DFT results

Formula & Symmetry & Theory & Remark & Result & experiment \\
\hline
Mo$_{3}$O$_{3}$Cl$_{11}$ & Cm & r²SCAN+U+rVV10 & - & average volume per atom 24.6 Å³/atom & - \\
WSF$_{4}$ & Pca2$_{1}$ & r²SCAN+U+rVV10 & - & average volume per atom 17.3 Å³/atom & volume 18.40 Å³/atom (diffraction) \\
NiPd2F9 & P321 & r²SCAN+U & - & largest atom-resolved magnetic moment 1.75 μB; saturation magnetization 0.08 T; energy of the lowest non-ferromagnetic order relative to the ferromagnetic state -21 meV per magnetic atom & - \\
Rb6(As2O7)(ClO4)2 & R-3m & r²SCAN+rVV10 & - & crystal density 3.39 g/cc; signed distance to the hull of all other phases (positive above) 97 meV per atom; cohesive energy E$_{c}$ 3.51 eV/atom & - \\
Ir$_{4}$ThEu & F-43m & r2SCAN & - & average volume per atom 18.6 Å³/atom & - \\
Mn$_{4}$Hf$_{2}$Si$_{3}$ & Amm2 & r2SCAN & the magnetic order is undecided & magnetization M 1.23 μB per atom & - \\
EuCs$_{2}$F$_{6}$ & I4/mmm & r2SCAN & - & formation energy per atom -3.08 eV/atom & - \\
Sn$_{3}$TlAuK$_{4}$ & Cc & r2SCAN & - & formation energy per atom -0.31 eV/atom & - \\
Be$_{2}$(BO$_{3}$)(OH)·H$_{2}$O & P1 & r²SCAN+rVV10 & - & magnetization M 0.00 μB per atom & - \\
GaPd$_{4}$Fe$_{2}$Sb & R-3m & r2SCAN & - & largest atom-resolved magnetic moment 3.27 μB; saturation magnetization 0.00 T; magnitude of the spin polarisation of the Fermi-level density of states 0.0 %; energy of the lowest non-ferromagnetic order relative to the ferromagnetic state -24 meV per magnetic atom & - \\
Pd$_{3}$Li & Pm-3m & PBEsol & - & average volume per atom 13.9 Å³/atom & - \\
TiLiSbO$_{5}$ & P-1 & r2SCAN & - & computed bandgap energy 3.17 eV & - \\